Simulation summary

At the GGA-PBEsol level, LuScO2Br2 (space group P4mm) shows an average electron effective mass of 2.13 m₀. When NiAl (Pm-3m) is measured, the C44 is 112 GPa (B2, single crystal, 298 K). At the DFT-LDA level, CsCl-type nickel monoaluminide shows a C44 of 133.0 GPa. At the GGA-PBE level, Dy2VAu2 (space group P4/mbm) shows a V/N of 23.1 Å^3/atom. According to DFT-LDA, HfSSe (space group P3m1) ((0001) plane strained biaxially by +1.5%) has a strain energy per atom of 4.763 meV per atom and an average in-plane stress (tensile positive) of 2.304 GPa. According to r2SCAN+rVV10, Ta2Se (space group P4/nmm) (remark: doubtful: it includes the strain energy of another functional's geometry) has an E_f of -0.51 eV per atom. In the lab, NaI (Fm-3m) shows a density of 3.67 g/cm³ (nominal density) and a = 6.475 Å (rock salt). At the GGA-PBEsol level, NaCl-type sodium iodide shows a ρ of 3.783 g cm⁻³, a mean nearest-neighbor separation of 3.204 Å, a lattice parameter along the a axis of 6.408 Å and an avg. NN distance at the I site (6 neighbors) of 3.204 Å. At the rigid-ion Morse (force field) level, MgCoO2 (space group P3m1) (remark: not the ground state) shows a V/N of 12.0 Å^3/atom. At the GGA-PBE level, Hg3Zn3TeS2Se3 (space group P31m) shows a V/N of 26.6 Å^3/atom. At the PBE+D3(BJ)+SOC level, an ultrathin sheet of InSe (indium monoselenide) (biaxial strain ε_∥ = -1.5%) shows a calculated E_gap of 1.59 eV. According to CHGNet 0.3.0 (machine-learned potential), α-Zr (space group P63/mmc) has a lowest q = 0 optical phonon frequency ν_opt (minus sign if imaginary) of 41.43 cm^-1. According to CHGNet 0.3.0 (machine-learned potential), ordered Hf0.75Zr0.25O2 (space group P-42m) (under biaxial strain of +2.4% in the (001) plane, other dimensions fixed) has a strain energy per atom of 22.29 meV per atom and an average in-plane stress (tensile positive) of 12.07 GPa. According to r²SCAN, RbScTi2O6 (space group I-42m) (external pressure of 5 GPa) has a V/N of 11.1 Å^3/atom. At the r2SCAN+D3(BJ)-ATM level, Li2InGaO4 (space group C2/m) shows an E_f of -2.07 eV per atom. At the GGA-PBE level, Hf4NbTa5Si6 (space group P3) (remark: doubtful: it includes the strain energy of another functional's geometry) shows an E_f of -0.62 eV per atom. According to r²SCAN, 8H-zinc sulfide (space group P6_3mc) (+2% [0001] uniaxial strain, lateral dimensions fixed) has a strain energy per atom of 3.310 meV per atom and a tension-positive uniaxial stress of 2.920 GPa. Measurements on LaAg (Pm-3m) find a volume of 26.58 Å³/atom (diffraction). At the r2SCAN+rVV10 level, CsCl-type LaAg (space group Pm-3m) shows a V/N of 27.2 Å^3/atom. At the DFT-LDA level, ZnGeO2 (space group Cmc2_1) shows a calculated E_gap of 1.48 eV. According to PBE+D3(BJ), RbNaO8Br2 (space group R3m) has a V/N of 21.3 Å^3/atom. According to r²SCAN, GeScBiTe4 (space group F222) has a lattice parameter along the a axis of 8.585 Å, a cell parameter along the b axis of 8.590 Å, a lattice parameter c of 12.08 Å, a ρ of 6.238 g cm⁻³ and a mean nearest-neighbor separation of 2.940 Å. At the PET-OMAD-S (machine-learned potential) level, ZrVWC2 (space group R3m) shows a modulus of rigidity (Hill average) of 107.8 GPa, a Young's modulus (Voigt–Reuss–Hill average) of 279.3 GPa, a C11 of 402.0 GPa, a C12 of 113.2 GPa, a C13 of 154.1 GPa and a C33 of 400.0 GPa. At the GGA-PBE level, Li8GeO6 (space group R-3) (fixed Li8SnO6 cell) shows a hole effective mass (harmonic mean over directions) of 3.003 m₀. At the rev-vdW-DF2 level, Ge2SbGaTe5 (space group P3m1) shows an E_f of -0.12 eV per atom. In the lab, unstrained KF (Fm-3m) shows a band gap of 10.9 eV. According to HSE, rock-salt potassium fluoride (-2% [001] uniaxial strain) has a calculated direct band gap of 8.316 eV. At the r²SCAN level, Na2NiO2 (space group I4/mmm) (remark: not the ground state) shows a magnetic moment per atom of 0.40 μB per atom.